Mg2LuAu2Ga2 in R-3m, on the lattice of Mg2ScAu2Ga2 / r2SCAN meta-GGA / calculated band gap 0.00 eV
Sr4PbSnS6 in C2/m / sX-LDA / calculated band gap 2.13 eV
trigonal Al2 Cu1 Pt3 in P3m1 / WC / density of states N(E) averaged over approximately EF ± 0.2 eV 0.431 states/eV per atom
PtAuPb2 in Pmma / r2SCAN meta-GGA / ρ 14.19 g/cm³ / mean nearest-neighbour distance 2.833 angstrom / lattice parameter a 5.773 angstrom / d_min(Au–any atom) 2.854 angstrom
rhombohedral Cd6 Hg1 S3 Te4 in R3m / r2SCAN meta-GGA / lattice parameter a 4.435 angstrom / cell parameter along the c axis 76.11 angstrom / ρ 5.693 g/cm³ / mean nearest-neighbour distance 2.665 angstrom
LiSb3O4Br2 in Amm2 / r2SCAN+D4+SOC / orientationally averaged effective hole mass (harmonic average) 0.834 m₀
rhombohedral Au2 Bi1 Cl6 Tl1 in R3̄ / r2SCAN meta-GGA (remark: doubtful) / cell parameter along the c axis 19.71 angstrom / ⟨d⟩ from the Au site to its 3 NNs 2.453 angstrom
cubic Hf1 Ir7 in Fm3̄m / HSE06 hybrid DFT / enthalpy of formation -0.48 eV atom⁻¹
tetragonal Bi1 Mg1 Sc1 in P4/nmm / WC / density of states N(E) averaged over approximately EF ± 0.2 eV 0.863 states/eV per atom
Pt3Si in C2/m, +0.75% biaxial strain in the (001) plane / GGA-PBEsol / density of states N(E) averaged over approximately EF ± 0.2 eV 0.218 states/eV per atom / elastic strain energy 1.396 meV atom⁻¹ / average in-plane stress (tensile positive) 2.026 GPa
monoclinic Be2 Bi1 Ge2 P3 in C2 / r2SCAN meta-GGA / transverse elastic wave velocity in the polycrystal 3.417 km/s / Debye temperature derived from elastic moduli 416.1 K
orthorhombic Co4 Fe1 Ni1 Pt6 in Pmm2 / GGA-PBEsol / enthalpy of formation -0.10 eV atom⁻¹
orthorhombic As1 Rh1 S1 in Pmn2₁ / r2SCAN meta-GGA / photon energy at which the absorption coefficient reaches 10 μm⁻¹ 1.608 eV / spectral reflectance at 589 nm 48.01 % / index of refraction at 589 nm 4.897 / absorption index k at 589 nm 1.704 / index of refraction at 193 nm 1.450 / absorption index k at 193 nm 2.163
trigonal Cu2 Ga1 O4 Sc1 in P3̄m1 / GGA-PBEsol / shear modulus (VRH average) 50.21 GPa / Young's modulus E in the Hill approximation 135.8 GPa / stiffness matrix element C11 215.6 GPa / stiffness matrix element C12 80.59 GPa / stiffness matrix element C13 109.0 GPa
triclinic C₂₅H₂₀BrNO₃ in P1, under an applied pressure of 1.5 GPa / r2SCAN+D3(BJ) (remark: doubtful: the cell isn't fully relaxed; without LO-TO splitting) / ω_max(Γ) 3275 cm^-1
rhombohedral F2 Np1 O2 in R3̄m / MACE-MPA-0+D3(BJ) (machine-learned potential) / frequency of the lowest Γ-point optical mode (negative values denote imaginary frequencies) 126.1 cm^-1
hexagonal close-packed Lu, -1.5% uniaxial strain parallel to [112̄0] / r2SCAN meta-GGA / cell volume per atom 28.8 Å3/atom [experiment: unstrained Lu (P63/mmc): volume 29.50 Å³/atom (diffraction)]
cubic Cs2 F6 Na1 Zn1 in Fm3̄m / DFT-LDA (remark: doubtful: it includes the strain energy of another functional's geometry) / enthalpy of formation -2.61 eV atom⁻¹
tetragonal Cu1 O6 Ta2 in P4̄2₁m / r2SCAN meta-GGA / magnetic moment 0.11 μ_B/atom
tetragonal B1 Li1 Se2 in I4̄2d, -1.5% uniaxial strain parallel to [001] / rSCAN / orientationally averaged effective hole mass (harmonic average) 0.386 m₀ / median of the optical transition energies 6.357 eV / elastic strain energy 0.464 meV atom⁻¹ / axial stress under uniaxial loading (tensile positive) -0.543 GPa
monoclinic C6 F1 I2 N3 O6 in C2 / HISS (remark: doubtful) / orientationally averaged effective hole mass (harmonic average) 8.543 m₀
monoclinic C₂H₆Cl₂SO in P2₁ / rVV10 / calculated band gap 2.33 eV
orthorhombic As1 P1 Rb2 Si1 in Ima2 / PET-OMAD-S (machine-learned potential) / bulk modulus 21 GPa
cubic Co2 In1 Mn1 in Fm3̄m / HSE06 hybrid DFT (remark: doubtful) / shear modulus (VRH average) 58.44 GPa / Young's modulus E in the Hill approximation 143.5 GPa / stiffness matrix element C11 128.9 GPa / stiffness matrix element C12 67.46 GPa / stiffness matrix element C44 89.78 GPa / νH 0.228